When half-Heusler BiLaPd is calculated with r²SCAN, the elastic constant C33 is 134 GPa, the elastic constant C44 is 29.9 GPa and the elastic constant C66 is 29.9 GPa.

When Co2O5Sr2 [#46] is calculated with r2SCAN+D3, the calculated Eg^dir is 0.64 eV.

When fluorite-type cobalt disilicide is calculated with MS2, the compressional wave velocity vp is 7.25 km s⁻¹, the shear sound velocity is 3.33 km s⁻¹ and the T_Debye is 478 K. When it is measured, the Debye temperature is 510 K.

We ran revTPSS on rhombohedral copper(I) ferrite and found that its average volume per atom is 11.3 Å³ per atom. Measurements on it find a volume of 11.41 Å³/atom (diffraction).

We ran HSE06 on chalcopyrite cadmium germanium diarsenide and found that its bulk modulus B0 is 62 GPa. In experiments on CdGeAs2 (I-42d), the bulk modulus is 70 GPa.

When double perovskite Ca2InNbO6 is calculated with BLYP (remark: of the electrons alone, at long wavelengths), the n is 2.19 and the n_max − n_min is 0.0303.

When As2K3S8Sm [#15] is calculated with r2SCAN+rVV10 (remark: 4f levels left out), the calculated bandgap energy is 2.00 eV. In the lab, it shows a band gap of 2.2 eV (UV/vis/NIR spectroscopy).

We ran r2SCAN+D3 on barium chromate(VI) [#62] and found that its bulk modulus B0 is 57 GPa. In experiments on it, the bulk modulus is 53 GPa (high-pressure X-ray diffraction in methanol-ethanol).

When LiLuF4 [I41/a] is calculated with r²SCAN, the calculated Eg^dir is 8.08 eV. In the lab, it shows a band gap of 11.0 eV (scheelite).

When EuP2Zn2 [#164] is calculated with r2SCAN+D4, the unit-cell parameter a is 4.044 Å and the c-axis lattice parameter is 6.857 Å. Experimentally, EuP2Zn2 (P-3m1) has a = 4.085, c = 7.002 Å (trigonal anti-La2O3 (CaAl2Si2) type, single crystal, 213 K, single-crystal X-ray diffraction).

When orthorhombic GeS [Pnma] is calculated with LAK, the unit-cell parameter a is 11.385 Å, the b-axis lattice constant is 3.615 Å and the c-axis lattice parameter is 4.783 Å. Measurements on GeS (Pnma) find a = 10.47, b = 3.64, c = 4.3 Å (295 K, on the paper's own axes).

We ran HSE06 on witherite (barium carbonate) [#62] and found that its calculated Eg^dir is 6.29 eV.